First-principles data

crystal	space group	functional	result	measured
La4PdSi3	#25	r2SCAN	field gradient Vzz (Pd) 14.3 ×10²¹ V/m²; field gradient's asymmetry (Pd) 0.10; quadrupole coupling size (Pd) 228 MHz; highest NQR line (Pd) 68.1 MHz	-
β-molybdenum ditelluride	-	r2SCAN+rVV10	electrons per atom (filled shells, Mo 4d) 5.4; band centre from the Fermi level (filled shells, Mo 4d) -2.66 eV; electrons per atom (filled shells, Te 5s) 1.8; band centre from the Fermi level (filled shells, Te 5s) -11.51 eV; electrons per atom (filled shells, Te 5p) 4.1; band centre from the Fermi level (filled shells, Te 5p) -3.22 eV	-
Cs4CeO4	#12	r2SCAN+rVV10 shifted to the HSE06 gap	refractive index at 589 nm (at 12° from a) 1.96; refractive index at 589 nm (along b) 2.01; refractive index at 589 nm (at 43° from c) 2.06	-
C5H4Br2S4	P21/c	r2SCAN+rVV10	volume 16.4 Å³/atom	volume = 17.46 Å³/atom (294 K, diffraction)
Fr2KV3F12	#148	r2SCAN+U	field gradient Vzz (Fr) -8.86 ×10²¹ V/m²; field gradient's asymmetry (Fr) 0.00; field gradient Vzz (K) 1.88 ×10²¹ V/m²; field gradient's asymmetry (K) 0.00; quadrupole coupling size (K) 2.74 MHz; highest NQR line (K) 1.37 MHz	-
KSn(SO4)F	#2	r2SCAN shifted to the HSE06 gap	refractive index at 589 nm (at 17° from a) 1.70; refractive index at 589 nm (at 51° from c) 1.71; refractive index at 589 nm (at 20° from b) 1.73	-
Tl4Ca3F10	#139	r2SCAN+SOC	valence spin splitting 0.00 meV; valence spin splitting coefficient α 0.00 eV Å; conduction spin splitting 0.00 meV; conduction spin splitting coefficient α 0.00 eV Å	-
ErGa2	#191	r2SCAN	mean interband ε2 from 800 to 2500 nm 9.3	-